First-principles data

| Formula | Space group | System | Functional | Remark | Result | observed |
|---|---|---|---|---|---|---|
| RuCoPtAl | F-43m | - | SOGGA | - | density of states within about 0.2 eV of the Fermi level 0.971 states/eV per atom; mean Fermi velocity 1.778 10⁵ m/s; spin polarisation near the Fermi level 16.05 %; largest spin moment on one atom 1.180 μB | - |
| Co<sub>6</sub>PtRh | P4/mmm | -4.5% biaxial strain parallel to (100) | DFT-PBEsol | - | volume 11.2 Å³/atom | - |
| CsCoS2 | Immm | -2.25% biaxial strain in the (100) plane | DFT-r2SCAN | - | longest distance from Co to its first shell of neighbours 2.219 Å; strain normal to the (100) plane 1.142 % | - |
| Sr2Pd2Ag | C2/c | - | DFT-PBEsol | - | density of states within about 0.2 eV of the Fermi level 0.327 states/eV per atom; shear modulus (Hill average) 22.74 GPa; Young's modulus (Hill average) 60.29 GPa; Poisson's ratio (Hill average) 0.326; longitudinal speed of sound in a polycrystal 3.546 km/s; transverse speed of sound in a polycrystal 1.802 km/s | - |
| C<sub>6</sub>H<sub>8</sub>O<sub>4</sub> | P1 | - | HSE06+D3 | - | lattice constant a 4.436 Å; lattice constant b 4.624 Å; lattice constant c 8.106 Å; density 1.523 g/cm³; mean distance to the nearest neighbour 1.093 Å; shortest distance from O to its first shell of neighbours 0.975 Å | a = 4.558, b = 4.747, c = 8.15 Å (293 K, X-ray diffraction, on the paper's own axes) |
| As<sub>4</sub>B<sub>5</sub>Sb | R3m | - | DFT-r2SCAN | - | density 5.410 g/cm³; mean distance to the nearest neighbour 2.082 Å; lattice constant a 3.455 Å; lattice constant c 42.35 Å; mean distance from the Sb site to its 4 nearest neighbours 2.199 Å | - |
| Co<sub>4</sub>In<sub>3</sub>Zn | P4/mmm | - | PET-OMat-S (machine-learned potential) | - | shear modulus (Hill average) 56.10 GPa; Young's modulus (Hill average) 147.3 GPa; elastic constant C11 170.9 GPa; elastic constant C12 111.1 GPa; elastic constant C13 109.4 GPa; elastic constant C33 176.2 GPa | - |
| As<sub>3</sub>GaIn<sub>5</sub>Sb<sub>3</sub> | Pmm2 | -0.75% biaxial strain parallel to (100) | DFT-r2SCAN | doubtful | extinction coefficient at 589 nm 1.143 | - |
| C<sub>6</sub>H<sub>3</sub>I<sub>3</sub> | P2<sub>1</sub>2<sub>1</sub>2<sub>1</sub> | under 1.5 GPa | rVV10 | - | hole mass (harmonic mean over directions) 1.242 m_e | - |
| FeNi<sub>2</sub>V | P4/mmm | -0.5% biaxial strain parallel to (001) | PBEsol+SOC | doubtful | net moment 0.22 μB/atom | - |
| Ga<sub>5</sub>Ir<sub>2</sub> | C2/c | uniaxial strain ε = -2% along [010] | PET-MAD-S 1.6 (machine-learned potential) | - | volume 16.2 Å³/atom | - |
| Co<sub>2</sub>MnSn | Fm-3m | uniaxial strain ε = +3% along [110] | DFT (LDA) | - | orbital moment of the most magnetic element 0.029 μB; energy relative to the unstrained cell 8.110 meV/atom; uniaxial stress, positive in tension 7.137 GPa | - |
| C<sub>4</sub>H<sub>12</sub>Br<sub>4</sub>CuN<sub>2</sub> | C2/c | under 3 GPa | r²SCAN+D4 | - | computed band gap 0.83 eV | - |
| Rh4CuAl5 | P4/mmm | - | PET-OMat-S (machine-learned potential) | - | lowest optical phonon at the zone centre (negative if imaginary) 72.92 cm⁻¹ | - |
| BiFeNbO<sub>6</sub>Sr | R3 | -1.5% biaxial strain parallel to (0001) | rSCAN | - | net moment 0.40 μB/atom | - |
| BrC<sub>3</sub>N | P2<sub>1</sub>/m | under 3 GPa | rev-vdW-DF2 | - | volume 15.4 Å³/atom | - |
| Ag<sub>2</sub>GaO<sub>4</sub> | I4<sub>1</sub>/a | - | MACE-MPA-0 (machine-learned potential) | - | lowest optical phonon at the zone centre (negative if imaginary) -67.09 cm⁻¹ | - |
| C<sub>3</sub>H<sub>6</sub>CrN<sub>2</sub>O<sub>6</sub> | P2<sub>1</sub>/m | biaxially strained by -2.25% in the (001) plane, cell otherwise fixed | DFT (LDA) | - | computed band gap 1.34 eV | - |
| AlBiF<sub>6</sub> | R-3 | - | DFT-PBEsol | - | onset of strong absorption (10 per μm) 5.719 eV; reflectance at 589 nm 6.039 %; refractive index at 589 nm 1.652; extinction coefficient at 589 nm 0.000; refractive index at 193 nm 2.453 | - |
| ScSb3Se6 | R-3m | -0.5% biaxial strain in the (0001) plane | rev-vdW-DF2 | - | energy relative to the unstrained cell 0.420 meV/atom; mean in-plane stress, positive in tension -0.476 GPa | - |
| BaSrGe4 | P2/m | - | DFT-PBEsol | - | volume 26.0 Å³/atom | - |
| Co<sub>5</sub>NiS<sub>8</sub> | F-43m | - | DFT-r2SCAN | - | density of states within about 0.4 eV of the Fermi level 0.583 states/eV per atom | - |
| A15 CoV<sub>3</sub> | - | uniaxial strain ε = +2% along [110] | DFT-HSE06 | - | energy relative to the unstrained cell 4.342 meV/atom; uniaxial stress, positive in tension 5.812 GPa | - |
| CaF<sub>6</sub>Rh | R-3 | - | DFT (LDA) | - | net moment 0.12 μB/atom | - |
| S<sub>8</sub>Sn<sub>2</sub>WZr | C2/m | - | DFT-r2SCAN | - | energy of formation -0.77 eV/atom | - |
| RuTi2O6 | P312 | +0.75% biaxial strain in the (0001) plane | PET-OMat-S (machine-learned potential) | - | volume 10.6 Å³/atom | - |
| Br<sub>3</sub>CF<sub>3</sub>Ge | C2/m | - | HSE06+D3 | - | computed smallest direct gap 4.914 eV; hole mass (harmonic mean over directions) 2.162 m_e | - |
| CdZn3O4 | R-3m | - | PBEsol+D3 | - | computed band gap 0.37 eV | CdZn3O4 (alloy, P63mc): band gap 2.46 eV (film, near-band-edge luminescence) |
| ZrTi5S8 | Cmmm | +3% uniaxial strain along [001], other dimensions held | MACE-MPA-0 (machine-learned potential) | - | energy relative to the unstrained cell 5.820 meV/atom; uniaxial stress, positive in tension 3.635 GPa | - |
| CoY<sub>2</sub>Zn<sub>2</sub> | Immm | under 15 GPa | DFT-PBEsol | - | lattice constant a 4.256 Å; lattice constant b 4.592 Å; lattice constant c 8.439 Å; density 7.401 g/cm³; mean distance to the nearest neighbour 2.518 Å; mean distance from the Zn site to its 10 nearest neighbours 2.674 Å | - |
| BMnOSb | Pmc2<sub>1</sub> | - | DFT-r2SCAN | - | density of states within about 0.4 eV of the Fermi level 0.271 states/eV per atom; largest spin moment on one atom 3.818 μB | - |
| ZrPd | P4/nmm | - | DFT-PBEsol | - | energy of formation -0.61 eV/atom | ZrPd (Cm): formation enthalpy -122.6 kJ/mol, or -0.6353 eV/atom (high-temperature mixing calorimetry at 1400 K) |